Calculated properties

Calculations on CaCrSe4 (space group I4_1/amd) with DFT (r2SCAN) (remark: doubtful: it includes the strain energy of another functional's geometry) yield a formation energy from the elements of -0.72 eV atom⁻¹.
Calculations on KTaS3 (space group Pm-3m) with PET-MAD-S 1.6 (machine-learned potential) yield a K0 of 90 GPa.
In experiments on NaInSe2 (R-3m), the volume is 23.79 Å³/atom (diffraction). Calculations on NaInSe2 (space group R-3m) with DFT-LDA yield an atomic volume of 22.8 Å^3/atom.
Calculations on hexagonal HfB2 with DFT (r2SCAN) yield an out-of-plane (c-axis) ρλ product of 23.79 10⁻¹⁶ Ω m².
When GaAs (F-43m) is measured, the thermal conductivity is 0.46 W/(cm K) (300 K). Calculations on ZB GaAs with DFT (PBEsol) yield a lattice thermal conductivity (κxx + κyy + κzz)/3 at 300 K of 36.26 W/m·K and a direction-averaged lattice contribution to the thermal conductivity at 300 K with every element isotopically pure of 37.00 W/m·K.
In experiments on PbSe (Fm-3m), the volume is 28.67 Å³/atom (298 K, diffraction). With DFT (r2SCAN), we obtain for B1 PbSe an atomic volume of 29.4 Å^3/atom.
Calculations on hexagonal close-packed Y (at p = 4.5 GPa) with DFT (r2SCAN) yield a density of states within about 0.2 eV of the Fermi energy of 1.757 states/eV per atom, a mean carrier speed at the Fermi energy of 2.969 10⁵ m/s, a Drude plasma energy ħω_p averaged over directions of 4.328 eV, an intraband plasma energy for polarisation parallel to the basal plane of 3.563 eV, a free-carrier plasma energy in the c direction of 5.551 eV and a direction-averaged resistivity scaling figure of merit (ρ0λ) of 9.940 10⁻¹⁶ Ω m².
With DFT (PBEsol), we obtain for TaHfC2 (space group P4/mmm) an atomic volume of 11.5 Å^3/atom.
With MACE-MPA-0 (machine-learned potential), we obtain for Ta2RuAl5 (space group P4/mmm) an atomic volume of 15.6 Å^3/atom.
With HSE06@PBE, we obtain for CaSiO3 (space group R-3c) a calculated E_gap of 5.48 eV.
Calculations on InAl2NAs2 (space group I-4m2) ((001)-plane biaxial strain: +2%) with DFT (PBEsol) yield an atomic volume of 19.2 Å^3/atom.
Experimentally, LaSF (P4/nmm) has a volume of 19.09 Å³/atom (diffraction). Calculations on PbFCl-type LaSF with DFT (PBEsol) yield an atomic volume of 18.5 Å^3/atom.
With DFT (PBEsol), we obtain for TaAgCuAl (space group P4mm) a lowest ω_opt(Γ) (< 0 if imaginary) of 107.2 cm-1, a ρph(300 K) in the ab plane of 9.326 uOhm cm, a phonon-limited electrical resistivity ρc at 300 K of 14.67 uOhm cm and an electronic mean free path at T = 300 K of 14.48 nm.
Calculations on Ta2WN3 (space group P-6m2) with DFT (PBEsol) (remark: without LO-TO splitting) yield a top zone-centre optical mode of 587 cm-1.
Calculations on δ-HfN ((001)-plane biaxial strain: +1%) with SevenNet-0 (machine-learned potential) yield a lowest ω_opt(Γ) (< 0 if imaginary) of 327.8 cm-1.
With BLYP+D3(BJ), we obtain for Mg2PI (space group R-3m) a calculated minimum direct band gap of 1.428 eV.
With DFT (r2SCAN), we obtain for RhAl (space group P63/mmc) (remark: doubtful) a mean carrier speed at the Fermi energy of 5.269 10⁵ m/s.
With DFT (r2SCAN), we obtain for ordered HgTe0.25S0.75 (space group P-43m) an atomic volume of 28.4 Å^3/atom.
Calculations on β-cristobalite-type GeO2 (space group I-42d) with DFT (PBE) yield an average electron effective mass of 0.52 m_e.
With MACE-MPA-0 (machine-learned potential), we obtain for WCo2Ag (space group P4/mmm) an atomic volume of 13.4 Å^3/atom.
When unstrained ZnO (zinc blende, F-43m) is measured, the band gap is 3.27 eV. Calculations on B3 ZnO ((001)-plane biaxial strain: +0.75%) with GW (G0W0 from PBE) yield a calculated minimum direct band gap of 1.751 eV.
With DFT (PBEsol), we obtain for Mo2RuCu (space group P4mm) a lowest ω_opt(Γ) (< 0 if imaginary) of 93.47 cm-1.
As measured, unstrained ZnSe (F-43m) has a band gap of 2.82 eV. With HSEsol, we obtain for zinc-blende ZnSe (space group F-43m) ((111)-plane biaxial strain: -1%) a calculated minimum direct band gap of 2.401 eV.
Calculations on Li2SiN2 (space group I4/mmm) with PET-MAD-S 1.6 (machine-learned potential) yield an atomic volume of 14.0 Å^3/atom.